Computed values

With r2SCAN meta-GGA, we obtain for Sc₃Ni₈Sb in No. 160 a mean Bader charge on scandium atoms of 1.53 e, a mean Bader charge on nickel atoms of -0.54 e and a mean Bader charge on antimony atoms of -0.23 e.
Calculations on NaLiPbCl₄ in No. 74 with r2SCAN+rVV10 yield a minimum lithium–chlorine bond distance d_min of 2.40 Å, a minimum sodium–chlorine bond distance d_min of 2.79 Å and a minimum lead–chlorine bond distance d_min of 2.86 Å.
With HSE06 hybrid DFT, we obtain for PbMn₇O₁₂ in No. 204 a theoretical bandgap energy of 0.00 eV.
With r2SCAN+U, we obtain for SrFeF₄ in No. 15 a shear modulus of 29.3 GPa, a tensile modulus of 77.7 GPa, a Poisson's ratio ν of 0.33, a ρ of 4.22 g/cm³, a bulk modulus (K) of 74.1 GPa and a universal anisotropic index of 0.10.
Calculations on BaReO4 in I41/a with r2SCAN meta-GGA yield a ΔE to next VB (same spin) of 0.00 eV.
With HSE06 hybrid DFT, we obtain for SrGa₂Se₂S₂ in No. 66 a theoretical lowest direct bandgap of 3.31 eV and a theoretical electronic band gap Eg with SOC included of 3.21 eV.
Calculations on Rh4In3Al in P4/mmm with r2SCAN meta-GGA yield an elastic stiffness constant C11 of 289 GPa, an elastic stiffness constant C12 of 101 GPa, an elastic stiffness constant C13 of 153 GPa, an elastic stiffness constant C33 of 235 GPa, an elastic stiffness constant C44 of 93.3 GPa and an elastic stiffness constant C66 of 81.0 GPa.
With r2SCAN meta-GGA, we obtain for Sr₂PdPt₃Si₄ in No. 115 an interband ε2 at 0.5 eV of 51, an interband ε2 at 0.75 eV of 53, an interband ε2 at 1 eV of 45, an interband ε2 at 1.25 eV of 28, an interband ε2 at 1.5 eV of 22 and an interband ε2 at 2 eV of 12.
With r2SCAN meta-GGA, we obtain for WSb2O6 in Aea2 a mean Bader charge on tungsten atoms of 3.14 e, a mean Bader charge on antimony atoms of 2.02 e and a mean Bader charge on oxygen atoms of -1.20 e.
With r2SCAN+rVV10, we obtain for C₄H₈Cl₂O in No. 15 a volume of 11.2 Å³ per atom. In the lab, C4H8Cl2O (C2/c) shows a volume of 12.37 Å³/atom (200 K, diffraction).
Calculations on Zr5BSb3 in P63/mcm with r2SCAN meta-GGA (remark: metallic, and in good metals electrons carry most of the heat) yield a κe at 300 K (Wiedemann–Franz, PBEsol) of 22 W m-1 K-1, a B/G of 1.54, a longitudinal elastic wave velocity (vl) of 5.52 km/s, a sound velocity vT (shear mode) of 3.25 km/s, a Debye sound velocity vD of 3.60 km/s, a ΘD of 395 K and a theoretical minimum κL of 0.91 W m-1 K-1.
Calculations on Sr₂NiAgN in No. 123 with r2SCAN meta-GGA yield an absorptive part ε2 of the interband dielectric function averaged from 800 to 2500 nm of 13.